PBEsol run on SnGe₃ (space group P-4m2) finished: modulus of rigidity = 37 GPa, modulus of elasticity in tension = 92 GPa
r²SCAN+U+rVV10 run on FeTa₂S₆ (space group P1) finished: modulus of rigidity = 22 GPa, modulus of elasticity in tension = 56 GPa
r2SCAN run on La₂GdO₃ (space group P-3m1) finished: modulus of rigidity = 71 GPa, modulus of elasticity in tension = 182 GPa
r²SCAN+rVV10 run on Li₄CuAgGe₂ (space group R-3m) finished: modulus of rigidity = 40 GPa, modulus of elasticity in tension = 97 GPa
r2SCAN run on Cs2Mo9Te10 (space group R-3) finished: modulus of rigidity = 10 GPa, modulus of elasticity in tension = 27 GPa
r²SCAN+rVV10 run on Ti₂CN (space group R-3m) finished: modulus of rigidity = 212 GPa, modulus of elasticity in tension = 510 GPa; vs observed: Ti2CN (alloy, Fm-3m): Young's modulus = 430 GPa (sound velocity)
PBEsol run on TaGe₂ (space group P6₂22) finished: modulus of rigidity = 115 GPa, modulus of elasticity in tension = 281 GPa
r2SCAN run on Sr₈Ga₁₆S₃₁ (space group P1) finished: modulus of rigidity = 25 GPa, modulus of elasticity in tension = 62 GPa
r²SCAN+U run on K₂MoF₅ (space group Pnma) finished: modulus of rigidity = 16 GPa, modulus of elasticity in tension = 41 GPa
r²SCAN+rVV10 run on BaGe₂O₅ (space group Cmce) finished: modulus of rigidity = 67 GPa, modulus of elasticity in tension = 171 GPa
r2SCAN run on Zr₄Zn₂N (space group Fd-3m) finished: modulus of rigidity = 56 GPa, modulus of elasticity in tension = 147 GPa
r²SCAN+rVV10 run on Ba₆Zn₂Ga (space group I4/mmm) finished: modulus of rigidity = 10 GPa, modulus of elasticity in tension = 24 GPa